| formula | space group | case | functional | remark | result | expt. |
|---|---|---|---|---|---|---|
| stishovite (SiO2) | P42/mnm | (110) surface, 8.9 Å film | HSE06@PBE | - | theoretical energy gap 5.7 eV | bulk SiO2 (P42/mnm): optical gap 8.75 eV (single crystal, 290 K, optical absorption threshold) |
| intermetallic Mg5Hg3 | #193 | substitutional Ga impurity at the Hg site (Ga(Hg)), 1 in 12 | GGA-PBE | doubtful | N(E) within ~0.4 eV of EF 0.308 states/eV per atom | - |
| CrBr3 | R-3 | sheet, 1 layer | LDA (VWN) | - | total magnetic moment per atom 0.8 μ_B/atom | - |
| Cr2SeTe | P-3m1 | - | GGA-PBE | - | N(E) within ~0.4 eV of EF 0.548 states/eV per atom; spin polarization near EF 57.93 %; maximum spin magnetic moment on a single atom 3.659 μ_B | - |
| S1 Sn1 Te1 | #156 | sheet, 1 layer | r²SCAN | doubtful | work function φ 5.7 eV | - |
| zinc-blende GaSb | F-43m | (110) surface, 8.8 Å film | PBE+D3(BJ) | - | E_vac − E_CBM 4.0 eV | electron affinity 4.06 eV (single crystal, (110) face, photoelectric threshold minus gap) |
| ScGa3Al2N6 (scandium gallium aluminum nitride) | #8 | neutral N vacancy (V(N)) (next to 2 Al and 2 Ga), 36-atom cell | r²SCAN | doubtful: the moment doesn't fit the electron count, so bands are partly filled on this k-mesh | net spin magnetisation per cell 0.553 μ_B; maximum spin magnetic moment on a single atom 0.101 μ_B | - |
| Mo1 Re1 S2 Te2 | #44 | substitutional N impurity at the S site (N(S)) (next to 2 Mo and 1 Re), 1 in 8 | AM05 | - | N(E) within ~0.4 eV of EF 0.429 states/eV per atom | - |
| (001) tin(IV) sulfide surface | #227 | 7.8 Å film | HSE | - | VBM depth below vacuum 6.6 eV | SnS2 (2H polytype, hexagonal layered, P-3m1): ionisation energy 6.44 eV (single crystal, (001) face, 300 K, XPS valence band and secondary electron cut-off) |
| (110) zincblende aluminium arsenide surface | - | 10.1 Å film | HSE06@PBE | - | VBM depth below vacuum 5.7 eV | AlAs (F-43m): ionisation energy 6 eV |
| (001) ruthenium oxide surface | #136 | 6.2 Å film | GGA-PBEsol | - | surface energy γ 2.0 J/m² | - |
| (010) Ge1 Ni1 Pt1 Si1 surface | #26 | 11.8 Å film | GGA-PBE | - | work function φ 4.7 eV | - |
| zincblende cadmium(II) oxide | - | substitutional Y impurity at the Cd site (Y(Cd)), 25% Y | GGA-PBEsol | - | lattice constant a 5.122 Å; average distance from the dopant site to its 4 nearest neighbors 2.148 Å; change in cell volume per atom 3.309 % | - |
| LiRhAl2 | Fm-3m | Si substituting for Al, 1 in 16 | r²SCAN | - | N(E) within ~0.4 eV of EF 0.342 states/eV per atom | - |
| (11-20) Al1 Ga1 N1 P1 surface | #156 | 7.0 Å film | GGA-PBE | - | VBM depth below vacuum 5.2 eV | - |
| Ge2 In1 Sc1 Te5 | #156 | - | DFT-LDA | - | theoretical energy gap 0.0 eV | - |
| O3 S3 Sc4 | #155 | - | r²SCAN | - | volume per atom 16 Å3/atom | - |
| SnSi4C5 | P3m1 | In substituting for Sn, 1 in 4 | GGA-PBE | - | substitutional energy 0.7 eV | - |
| iridium ditelluride | #164 | sheet, 2 layers | PBE+D3(BJ) | - | energy of cleavage 1.1 J/m² | - |
| GST-124 | #160 | neutral Sb vacancy (V(Sb)) (site 2 of 2), 28-atom cell, from the pure elements | PET-MAD-S 1.6 (machine-learned potential) | doubtful: it includes the strain energy of another functional's geometry | energy of formation 0.5 eV | - |
| TiSnO4 (titanium tin oxide) | #119 | (100) face, 5.8 Å film | GGA-PBEsol | - | E_vac − E_CBM 4.3 eV | - |
| Al2AsSb | P3m1 | (11-20) surface, 8.4 Å film | PET-OMat-S (machine-learned potential) | - | surface energy γ 0.5 J/m² | - |
| wurtzite GaP | P63mc | (10-10) surface, 6.7 Å film | revPBE | - | E_vac − E_CBM 3.7 eV | GaP (cubic, F-43m): electron affinity 4 eV |
| As1 In4 P2 Sb1 | #1 | - | GFN1-xTB (tight binding) | - | volume per atom 29 Å3/atom | - |
| S1 Se3 Sn1 Ti1 | #8 | sheet, 1 layer | DFT-LDA | - | formation energy -0.7 eV per atom | - |
| tungsten telluride | - | sheet, under +2% of biaxial strain in its plane | GGA-PBE | - | VBM depth below vacuum 4.7 eV | - |
| La3LuO6 (lanthanum lutetium oxide) | #8 | - | SevenNet-l3i5 (machine-learned potential) | without LO-TO splitting | maximum zone-center phonon frequency (no LO-TO splitting) 537 cm^-1 | - |
| LaYAl2O6 (lanthanum yttrium aluminum oxide) | #155 | - | GGA-PBEsol | - | crystal density 5.998 g/cc; mean nearest-neighbor separation 1.983 Å; lattice constant a 5.309 Å; lattice parameter c 12.85 Å; mean nearest-neighbour (NN) distance of yttrium for a coordination number of 3 2.275 Å; mean nearest-neighbour (NN) distance of lanthanum for a coordination number of 3 2.392 Å | - |
| Al1 As2 Ga1 In2 P2 | #42 | - | optB88-vdW | - | volume per atom 25 Å3/atom | - |
| RuIrCo | P3m1 | (11-20) surface, 5.3 Å film | MACE-MPA-0 (machine-learned potential) | - | surface energy γ 2.6 J/m² | - |
| FeNiB2 | Pmc21 | (010) surface, 7.8 Å film | PET-OMat-S (machine-learned potential) | - | surface energy γ 2.3 J/m² | - |
| (001) fcc elemental silver surface | - | 6.2 Å film | GGA-PBEsol | - | work function φ 4.5 eV | work function 4.64 eV (fcc, single crystal, (001) face) |